First-principles data

With HSE06, we obtain for M'-gadolinium orthotantalate a computed minimum direct band gap of 6.10 eV and a computed band gap with SOC of 5.62 eV. Calculations on Eu (Cmme) with r2SCAN yield an average volume per atom of 43.3 Å³/atom. When Eu (Im-3m) is measured, the volume is 48.86 Å³/atom (diffraction). Calculations on Sr2P2S6 (P2_1/c) with DD-r2SCANH with spin-orbit coupling yield a computed bandgap energy of 5.03 eV. With r2SCAN, we obtain for wurtz-stannite Li2CdGeO4 a rigidity modulus of 37 GPa and a Young's modulus of elasticity of 97 GPa. Calculations on titanite-type CaAlSiO4F with DD-r2SCANH yield an energy by which the lowest direct gap exceeds the band gap with the DD-r2SCANH functional of 0.00 eV. Calculations on V3GeC (Cmcm) with r2SCAN+rVV10 yield a ρ of 6.68 g/cm^3, a formation energy ΔE_cp relative to the most competing phases of -3 meV per atom, a cohesive energy of the solid of 5.88 eV/atom and a Fermi-level density of states of 0.55 per eV per atom. With HSE06, we obtain for Li2CuPS4 (I-4) a computed bandgap energy of 3.34 eV. With r2SCAN+rVV10, we obtain for Cd31Be8TaTe40 (P1) a rigidity modulus of 16 GPa and a Young's modulus of elasticity of 44 GPa. With the study of a defect (r2SCAN+rVV10, along one configuration coordinate), we obtain for substitutional sodium on the cadmium site in CdInPS (R3m) a Huang-Rhys factor of the defect of 22.1 and a width of the acceptor-related luminescence band at room temperature of 0.38 eV. With r2SCAN+rVV10, we obtain for CoTaTe2 (P21/c) a ρ of 9.01 g/cm^3, a formation energy ΔE_cp relative to the most competing phases of 83 meV per atom, a cohesive energy of the solid of 4.89 eV/atom and a Fermi-level density of states of 0.22 per eV per atom. Calculations on a Cs2CdTe2(010) slab (Ibam) with r2SCAN yield a surface energy γ of 0.11 J/m^2. With the study of a defect (r2SCAN, against HSE06's band edges), we obtain for substitutional osmium on the silver site in Ag2CdSiTeS3 (Cm) a defect formation energy E_f (E_F at midgap, most favorable chemical potentials) of 3.35 eV. With r2SCAN, we obtain for Au8NbO4(AsO4)7 (C2) an enthalpy of formation of -0.89 eV/atom. Calculations on ScNiRu (Imma) with r2SCAN yield an average volume per atom of 14.8 Å³/atom. Calculations on an Y2Cu17(0001) slab (R-3m) (slab: large) with r2SCAN yield a H2O adsorption energy using the regularized-restored SCAN (r²SCAN) functional of -0.98 eV, a NH3 adsorption energy using the regularized-restored SCAN (r²SCAN) functional of -1.16 eV and a ΔE_ad(H2O) − ΔE_ad(NH3) from DFT with r²SCAN of 0.178 eV. Calculations on open-framework elemental silicon (Si24) (Cmcm) with r2SCAN yield a ρ of 2.15 g/cm^3, a formation energy ΔE_cp relative to the most competing phases of 111 meV per atom and a cohesive energy of the solid of 4.56 eV/atom. When it is measured, the density is 2.163 g/cm³ (Si24). When Si (Fd-3m) is measured, the cohesive energy is 446 kJ/mol (enthalpy of atomisation at 298 K). Calculations on a Sr3Au2Zn3(021) slab (Cmcm) with r2SCAN yield a vacuum work function of 2.70 eV. Calculations on a divanadium pentoxide(001) slab (C2/m) with r2SCAN+rVV10 yield an ionization energy of 8.88 eV. With r2SCAN, we obtain for Sc6GeS3 (P2_1/m) a rigidity modulus of 45 GPa and a Young's modulus of elasticity of 115 GPa. Calculations on Ti3CuO (Cmcm) with PBEsol yield a rigidity modulus of 89 GPa and a Young's modulus of elasticity of 228 GPa. Calculations on a FeCo3Ni3(0001) slab (P6_3/m) with r2SCAN (remark: on (0001), O next to Co and Fe, H to Co and Ni) yield a DFT-r2SCAN reaction barrier for H2O dissociation from the adsorbed molecular precursor of 0.81 eV, an energy barrier for dissociating gaseous H2O on the surface (r²SCAN) of 0.32 eV and an E_TS for H2O dissociation in r2SCAN of 0.317 eV. Calculations on Th4Ni2InGe4 (C2/m) with r2SCAN yield a magnetization M of 0.00 μB/atom. Calculations on Y8Sc7CrO24 (P-1) with r2SCAN0 yield a ρ of 5.09 g/cm^3 and a formation energy ΔE_cp relative to the most competing phases of 18 meV per atom. Calculations on Hg6Tl2Te (Fmmm) with r2SCAN yield an average volume per atom of 29.7 Å³/atom.